Computed values

Q: What does TPSSh give for Cu₂CaGeSe₄ (I4̄2m, No. 121)?
A: The computed minimum direct band gap is 1.507 eV.

Task: estimate the DFT (LDA) result for an atomically thin sheet of Sb₂S₃.
Answer: computed minimum direct band gap 1.330 eV

Q: What does HSE06+D3(BJ) give for TlOCl (Pmmn, No. 59)?
A: The computed minimum direct band gap is 2.344 eV.

Task: estimate the DFT (r2SCAN) result for B₅PAs₃Sb (R3m, No. 160) (+0.5% equibiaxial strain in (0001)).
Answer: computed minimum direct band gap 1.633 eV

Experiment gives unstrained SnO (P4/nmm) a smallest direct gap of 2.5 eV.
Task: estimate the HSE06+D3(BJ) result for SnO (Pmn2₁, No. 31) (applied [001]–[010] shear of +3.6%).
Answer: computed minimum direct band gap 2.749 eV and direction-averaged hole mass mh (harmonic mean) 0.661 mₑ

Task: estimate the r2SCAN50 result for BeCdZn₂TeSe₃ (Pm, No. 6).
Answer: computed minimum direct band gap 3.865 eV

Q: What does TASK give for PbZn₅S₄Te₂ (R3, No. 146)?
A: The computed minimum direct band gap is 3.286 eV.

Task: estimate the vdW-DF3-opt2 result for Cu4HfZrSe6 (Pm) (+1.6% uniaxial strain along [010]).
Answer: computed minimum direct band gap 0.448 eV

Task: estimate the r2SCAN+D3(BJ) result for Al₂TeSe₄ (C2/m, No. 12) (at the lattice parameters of Ga₂TeSe₄).
Answer: computed minimum direct band gap 1.836 eV

Task: estimate the DFT-PBEsol result for Ga₂Al₄P₃Sb₃ (P4̄m2, No. 115) (-2.4% equibiaxial strain in (001)).
Answer: computed minimum direct band gap 0.402 eV

Experimentally, unstrained Mg3N2 (Ia-3) has a band gap of 2.8 eV.
Q: What does hybrid DFT (HSE06) give for Mg₃N₂ (P3̄m1, No. 164) (-3% equibiaxial strain in (112̄0))?
A: The computed minimum direct band gap is 3.048 eV, the direction-averaged hole mass mh (harmonic mean) is 0.492 mₑ, the ΔE vs. the undeformed cell is 14.28 meV per atom and the average in-plane stress (σxx + σyy)/2 (tensile > 0) is -6.915 GPa.

Task: estimate the DFT (LDA) result for KCN (R3m).
Answer: computed minimum direct band gap 5.357 eV

Q: What does WC give for cubic CaSiO₃ perovskite (Pm3̄m, No. 221) (-0.75% equibiaxial strain in (001))?
A: The computed minimum direct band gap is 4.875 eV.

Q: What does M08-SO give for Ag2HgSiS3Te (Cm) (+2% biaxial strain in the (010) plane)?
A: The computed minimum direct band gap is 3.123 eV.

Q: What does DFT-PBEsol give for GaBP₂ (P3m1, No. 156) (remark: doubtful: the gap is so narrow that the bands may be crossed or inverted)?
A: The computed minimum direct band gap is 0.437 eV.

Task: estimate the DD-RSH-CAM result for BaHfSb₂O₈ (P3̄m1, No. 164).
Answer: computed minimum direct band gap 6.084 eV and median energy of optical excitations 12.27 eV